Simulation summary

Compound & Space group & System & Theory & Remark & Top optical phonon [cm-1] & experimental value \\
\hline
hexagonal VWC2 & P-6m2 & - & SevenNet-l3i5 (machine-learned potential) & without LO-TO splitting & 600 & - \\
rhombohedral Pb2SSe & R-3m & - & DFT-PBEsol & without LO-TO splitting & 188 & - \\
tetragonal Sr2MgWO6 & I4/m & biaxial ε∥ = -1%, (001) plane & PET-OMat-S (machine-learned potential) & without LO-TO splitting & 818 & unstrained Sr2MgWO6 (I4/m): highest zone-centre phonon = 857 cm⁻¹ (powder, Raman) \\
hexagonal GaN & P-6m2 & - & rev-vdW-DF2 & without LO-TO splitting & 710 & GaN (F-43m): highest zone-centre phonon = 552 cm⁻¹ \\
tetragonal PdCoNi6 & P4/mmm & - & SevenNet-l3i5 (machine-learned potential) & without LO-TO splitting & 284 & - \\
Bi2Te2Se & - & sheet, under an in-plane biaxial strain of +1.6% & DFT-PBEsol & without LO-TO splitting & 154 & - \\
trigonal HfNbTiO6 & P3m1 & - & MACE-MPA-0 (machine-learned potential) & without LO-TO splitting & 557 & - \\
TiCo2Al & P4/mmm & - & MACE-MPA-0 (machine-learned potential) & without LO-TO splitting & 367 & - \\
rutile TiO2 & - & biaxial ε∥ = -1%, (001) plane & GFN1-xTB (tight binding) & without LO-TO splitting & 690 & unstrained TiO2 (rutile, P42/mnm): highest zone-centre phonon = 826 cm⁻¹ (Raman-active B2g mode) \\
tetragonal Li2MgZrO4 & I-4m2 & +0.8% [001] uniaxial strain & rigid-ion Morse (force field) & without LO-TO splitting & 830 & - \\
monoclinic Cd3HgZnTe5 & Cm & - & Stillinger-Weber (force field) & without LO-TO splitting & 257 & - \\
monoclinic MgGeN2 & P2_1/c & - & SevenNet-0 (machine-learned potential) & without LO-TO splitting & 737 & - \\
rhombohedral PbMgS2 & R3m & - & MACE-MPA-0 (machine-learned potential) & without LO-TO splitting & 287 & - \\
TiW & Cmmm & +3% uniaxial strain along [010] & DFT-PBE & without LO-TO splitting & 226 & - \\
tungstenite (WS2) & P6_3/mmc & - & rVV10 & without LO-TO splitting & 418 & highest zone-centre phonon = 438.3 cm⁻¹ (powder, 300 K, infrared reflectance) \\
cubic SrTiO3 & Pm-3m & - & vdW-DF & without LO-TO splitting & 502 & highest zone-centre phonon = 544 cm⁻¹ (cubic perovskite, single crystal, 300 K, infrared ellipsometry) \\